At the HSEsol level, SrCdF4 (R-3m) shows a theoretical E_gap of 6.2 eV.
At the LDA level, a (111) thin film of metallic rhodium (thickness ≈ 11 Å) shows a theoretical E_gap of 0.0 eV.
According to rVV10, bismuth antimonide(010) surface (No. 11) (11.2-Å-thick slab) (remark: doubtful: the gap is so narrow that the bands may be crossed or inverted) has a theoretical E_gap of 0.1 eV.
According to r²SCAN, a (110) film of YAuPb (about 10 Å thick, with Hg for the outermost Au) has a theoretical E_gap of 0.0 eV.
At the r²SCAN level, the (11-20) surface of NaTaN2 (R-3m) (9.3 Å film) shows a theoretical E_gap of 1.9 eV.
According to PBEsol, the (010) surface of ZrGeO4 (Cmmm) (6.7 Å film) has a theoretical E_gap of 1.8 eV.
According to HSE06@PBE, a free-standing 2D crystal of GaSBr (No. 59) (1 layer thick) has a theoretical E_gap of 2.3 eV.
According to LDA, VCo3N (No. 123) has a theoretical E_gap of 0.0 eV.
At the PBE0@PBE level, InAl2N3 (Cm) shows a theoretical E_gap of 3.6 eV.
According to r²SCAN, the (11-20) surface of Al4PAs2Sb (P3m1) (4.1 Å film) has a theoretical E_gap of 2.1 eV.
At the PBE level, a (11-20) thin film of barium silicide (thickness ≈ 10 Å) shows a theoretical E_gap of 0.0 eV.
According to r²SCAN, NbMoSe4 (No. 59) has a theoretical E_gap of 0.0 eV.
In the lab, SnSSe (alloy, P-3m1) shows a band gap of 1.59 eV (nanostructure, diffuse reflectance). According to HSE06@PBE, a sheet of Janus SnSSe (P3m1) (1 layer) has a theoretical E_gap of 1.6 eV.
According to HSE06@PBE, chalcopyrite-type LiPN2(110) surface (8.1-Å-thick slab) has a theoretical E_gap of 4.4 eV.
According to LDA, TiAl2(001) surface (No. 141) (12.1-Å-thick slab) has a theoretical E_gap of 0.0 eV.
According to HSE06@PBE, BAl2As2Sb (No. 44) has a theoretical E_gap of 1.4 eV.